Calculated properties

According to rev-vdW-DF2, ZrPtSSe3 (space group P3m1) has a density of states within about 0.4 eV of the Fermi level of 0.150 states/eV per atom.
At the MS2 level, ordered Sn0.5Ge0.5Se0.5Te0.5 (11-20) (space group R3m) (8.5 Å film) (remark: doubtful: it includes the strain energy of another functional's geometry) shows a surface energy of 0.29 J/m2.
According to DFT-PBEsol, neutral H at an interstitial site in ordered Hf0.5Zr0.5Ge0.5Sn0.5O4 (space group I-4) (24-atom cell) has a net spin moment of the cell of 1 μB and a largest spin moment on one atom of 0.476 μB.
According to r²SCAN+rVV10, a neutral N vacancy defect in ordered Al0.25In0.75N (space group P-43m) (32-atom cell, from the pure elements) has a formation energy of 2.43 eV.
At the DFT-r2SCAN level, AlB3Sb2As2 (space group Pm) shows a density of 5.071 g/cm³, a mean distance to the nearest neighbour of 2.217 Å, a lattice constant a of 6.518 Å, a lattice constant b of 3.704 Å, a lattice constant c of 12.46 Å and a β of the conventional cell of 99.79 °.
According to optB88-vdW, ordered CdSe0.5Te0.5 (11-20) (space group R3m) (6.8 Å film) (remark: doubtful: it includes the strain energy of another functional's geometry) has a surface energy of 0.42 J/m2.
According to DFT-PBE, Ta2NbV3N6 (space group P-6) (remark: doubtful: it includes the strain energy of another functional's geometry) has a formation energy of -1.19 eV/atom.
At the DFT-PBEsol level, Y2TeO6 (space group R-3) shows a calculated widest gap near the Fermi level of 2.981 eV and a calculated gap between filled and empty levels of 2.981 eV.
At the DFT-PBEsol level, Al substituting for Zn in L12 NbZn3 (space group Pm-3m) (1 in 24) shows a density of states within about 0.4 eV of the Fermi level of 0.329 states/eV per atom.
At the PBEsol+U level, Sr4HfTiZr2O12 (space group P4/m) (remark: doubtful: the cell and its end members may not have kept one structure) shows an energy of mixing from Sr2HfZrO6 and Sr2TiZrO6 in the P4/mcc structure of -0.209 meV/atom.
According to DFT (LDA), a neutral S-on-Hg antisite (site 2 of 3) in Cd3Hg3SSe5 (space group P3m1) (36-atom cell, from the pure elements) (remark: doubtful: it includes the strain energy of another functional's geometry) has a formation energy of 1.93 eV.
According to DFT-PBEsol, a neutral Ni vacancy defect in Ni3RuSi8 (space group Pm-3m) (24-atom cell, from the pure elements) has a formation energy of 2.46 eV.
At the DFT-PBEsol level, a neutral C vacancy defect (6-fold site) in rhombohedral tetraaluminium tricarbide (28-atom cell) shows a mean outward shift of the defect site's first shell of neighbours of 0.012 Å and a largest shift of a host atom of 0.039 Å.
At the rev-vdW-DF2 level, a 2D sheet of plumbous bromide (space group Cmce) (1 layer) shows a mean distance to the nearest neighbour of 3.057 Å, a height between the outermost atoms of 3.418 Å and a lattice constant a of 4.390 Å.
According to DFT (LDA), a neutral S vacancy (site 1 of 2) in Pt3S2Se4 (space group P3m1) (36-atom cell, from the pure elements) (remark: doubtful: it includes the strain energy of another functional's geometry) has a formation energy of 2.14 eV.
At the optB88-vdW level, a neutral N vacancy in a sheet of BN (under +1.6% of biaxial strain in its plane, 32-atom cell) shows an ionization potential of 3.23 eV.
At the rSCAN level, ordered Ga0.4Al0.6As (100) (space group I-4m2) (6.1 Å film) shows an ionization potential of 5.53 eV.
According to DFT (LDA), the (11-20) surface of δ-WN (space group P-6m2) (8.5 Å film) has a density of states within about 0.2 eV of the Fermi level of 0.528 states/eV per atom.
According to PET-OMAD-S (machine-learned potential), rock-salt scandium monoselenide (space group Fm-3m) has a formation energy of -1.70 eV/atom.
When bulk Pb (Fm-3m) is measured, the band gap is 0 eV (a metal, no gap). According to DFT-r2SCAN, hexagonal close-packed elemental lead (10-10) (17.9 Å film) has a calculated band gap of 0.00 eV.
According to DFT-PBE, Si on the Tl site in Li4La2TlIn (space group R-3m) (1 in 4) has a substitution energy of -0.03 eV.
Experimentally, bulk WMoSe4 (alloy, P63/mmc) has a smallest direct gap of 1.56 eV (optical absorption at room temperature). At the DFT-PBE level, a sheet of WMoSe4 (space group Pmmn) (1 layer) shows a calculated smallest direct gap of 1.548 eV.
At the DFT-PBE level, cobalt monoaluminide (010) (space group C2/m) (7.7 Å film) shows a work function of 4.65 eV.
Measurements on ZnIn2S4 (R3m) find a volume of 22.65 Å³/atom (diffraction). At the PET-MAD-S 1.6+D3(BJ) (machine-learned potential) level, 3R-zinc thioindate shows a volume of 22.7 Å³/atom.